Calculated properties

[HSE06+D3] C10H14O4Pt [P-1]: a-axis lattice constant = 5.790 Å, b-axis length = 6.889 Å, c = 7.891 Å, volumetric mass density = 2.409 g/cm^3, nearest-neighbor distance averaged over all atoms = 1.171 Å, shortest bond length from Pt to its first coordination sphere = 1.982 Å; vs lab value: a = 5.724, b = 7.075, c = 7.942 Å (single crystal, 200 K, single-crystal X-ray diffraction, on the paper's own axes)